DFT results

With HSE06@PBE, we obtain for AlGaIn2N4 [Cm, no. 8] a computed band gap of 1.79 eV.
With PBE+D3(BJ), we obtain for a sheet of CrMoO5S [Pm, no. 6] (N = 2 layers) (remark: doubtful) a computed band gap of 0.68 eV.
With HSE06@PBE, we obtain for the (0 1 0) surface of Ge2BiSbTe5 [Cm, no. 8] (9.3 Å thick film) (remark: doubtful: differences from other cells or methods may come from unequal k-meshes, smearings or other settings) a computed band gap of 0.49 eV.
With vdW-DF2, we obtain for a sheet of alpha-molybdic anhydride [Pnma, no. 62] (1 layer thick) a computed band gap of 1.56 eV. When bulk MoO3 (orthorhombic alpha-MoO3, Pnma) is measured, the band gap is 3.2 eV.
Calculations on ordered AlAs0.5P0.5 [P4/mmm, no. 123] with GGA-PBE yield a computed band gap of 0.00 eV.
With GGA-PBE, we obtain for Mn2P2S3Te3 [Cm, no. 8] a computed band gap of 0.00 eV.
With DFT-LDA, we obtain for PbSiAs2 [R3m, no. 160] a computed band gap of 0.00 eV.
Calculations on a sheet of 3R-MoSe2 [R3m] (1 layer) with HSE06@PBE yield a computed band gap of 2.11 eV. When MoSe2 (R3m) is measured, the optical gap is 1.54 eV (nanostructure, 1 layer, photoluminescence).
With GGA-PBE, we obtain for the (1 1 0) surface of SnTi2N3Br [P4/mmm, no. 123] (4.3 Å thick film) a computed band gap of 0.38 eV.
With GGA-PBE, we obtain for the (1 1 0) surface of zinc-blende indium mononitride (10.7 Å thick film) a computed band gap of 0.41 eV. In experiments on bulk InN (zincblende, F-43m), the band gap is 0.61 eV (direct).
Calculations on the (11-20) surface of ordered Cd0.5Hg0.5Te [P3m1, no. 156] (9.2 Å thick film) with GGA-PBEsol yield a computed band gap of 1.21 eV.
Calculations on the (1 0 0) surface of Cu6Ni [C2/m, no. 12] (8.4 Å thick film) with MS2 yield a computed band gap of 0.00 eV.
Calculations on HfGeSi4N8 [I-4, no. 82] with GFN1-xTB (tight binding) yield a computed band gap of 2.21 eV.
Calculations on dipotassium pentafluoroaluminate [P4/mmm, no. 123] with GW (G0W0@PBE) yield a computed band gap of 10.59 eV.
With HSE06@PBE, we obtain for the (110) surface of stishovite (SiO2) [P42/mnm] (11.9 Å film) a computed band gap of 6.07 eV. As measured, bulk SiO2 (P42/mnm) has an optical gap of 8.75 eV (single crystal, 290 K, optical absorption threshold).
With PBE+D3(BJ), we obtain for the (100) surface of LiBeP [P4/nmm] (3.6 Å film) a computed band gap of 1.84 eV.